Crystal & Space group & Case & Functional & Remark & net spin moment [μB per atom] & experiment \\
\hline
Heusler SnFe$_{2}$V & - & - & DFT-PBE & not the ground state; doubtful & 0.23 & - \\
PbNbVO$_{6}$ (lead niobium vanadium oxide) & R3 & - & DFT-r2SCAN & - & 0.00 & - \\
FeAsO4 & Cmcm & - & DFT-PBEsol & - & 0.77 & - \\
NaLiVF$_{6}$ (sodium lithium vanadium fluoride) & P1 & - & PBE+U & - & 0.11 & - \\
Co-Ni-Al compound CoNiAl$_{2}$ & P4/mmm & - & DFT-r2SCAN & - & 0.18 & - \\
Fe-Sn compound Fe$_{3}$Sn & P6$_{3}$/mmc & FM ordering & BLYP & - & 1.77 & Fe3Sn (P63/mmc): net moment 1.7 μB/atom (at 2 K, by SQUID magnetometry, on a single crystal) \\
tetragonal perovskite VPbO$_{3}$ & - & (100)-layered antiferromagnetic order & DFT-PBE & - & 0.00 & - \\
Mn$_{2}$SiO$_{4}$ (manganese orthosilicate) & Fd-3m & - & DFT-PBEsol & not the ground state & 1.39 & - \\
Bi$_{2}$SbNi$_{3}$O$_{9}$ & C2/m & - & DFT-r2SCAN & - & 0.33 & - \\
AlNiNa$_{2}$F$_{7}$ weberite & - & shear strain of +3.6% between the [100] and [001] directions & DFT-HSE06 & - & 0.18 & unstrained AlNiNa2F7 (Imma): saturation moment per atom 0.0136 μB (spontaneous moment, extrapolated to 0 K, magnetisation) \\
WTi2VO8 & Pmmm & on the lattice of WNb2VO8 & DFT-PBE & - & 0.17 & - \\
rhombohedral bismuth ferrite & - & pressure: 6 GPa & DFT-PBE & - & 0.00 & BiFeO3 (perovskite): saturation moment per atom 0.01 μB (in a saturating field, 5 K, weak ferromagnetism of canted antiferromagnet, epitaxial film, SQUID magnetometry) \\
Co-Pd-Ni compound CoPdNi & P3m1 & - & DFT-PBE & - & 0.94 & - \\
Mn$_{2}$SeTe & C222 & +2% [001] uniaxial strain & HSEsol & - & 0.00 & - \\
CaMnN$_{2}$ (calcium manganese nitride) & P6$_{3}$/mmc & +0.5% (11-20) biaxial strain & DFT-PBE & - & 0.74 & - \\
Ca$_{2}$V$_{3}$O$_{8}$ (calcium vanadium oxide) & C2/m & - & PBE+U & - & 0.23 & - \\